DFT results

As measured, the (110) surface of TiO2 (P42/mnm) has an ionisation energy of 8.2 eV ((110) face). The (1 1 0) face of rutile (TiO2) (13.0 Å thin film) was studied in PBEsol+U, where its ionisation energy equals 7.26 eV.
A sheet of GeBi2Te4 [R-3m] (2 layers) was studied in LDA, where its ionisation energy equals 4.91 eV.
The (1 0 0) face of CsCNO [Pnma] (11.7 Å thin film) was studied in HSE06@PBE, where its ionisation energy equals 6.79 eV.
Within rVV10, an atomically thin sheet of Th2SeS5 [Pm] (layer number N = 1) (remark: doubtful) is found to have an ionisation energy of 6.28 eV.
Within HSE06, the (100) surface of Si3GeSn2 [Imm2] (6.2 Å film, hydrogen-capped) is found to have an ionisation energy of 5.01 eV.
Within PBEsol, the (1 1 0) face of tetragonal SiS2 [I-42d] (7.8 Å thin film) is found to have an ionisation energy of 6.71 eV.
The (11-20) surface of Mg2Cd2HgS5 [R3m] (8.2 Å film) was studied in PBE+D3, where its ionisation energy equals 5.85 eV.
In the lab, NaCl (Fm-3m) shows an ionisation energy of 8.54 eV (photoelectric threshold). The (110) surface of rock-salt NaCl [Fm-3m] (9.9 Å film) was studied in PBEsol, where its ionisation energy equals 6.20 eV.
Within HSE06@PBE, a (110) surface slab of InSb (≈12-Å-thick layer) is found to have an ionisation energy of 4.80 eV.
A sheet of SnGe3C4 was studied in PBE, where its ionisation energy equals 4.78 eV.
Within r2SCAN+D3(BJ), a sheet of Mg2ZnCl6 [C2/m] (2 layers) is found to have an ionisation energy of 8.36 eV.
The (11-20) face of LiAlS2 [P3m1] (11.3 Å thin film) was studied in PBEsol, where its ionisation energy equals 6.06 eV.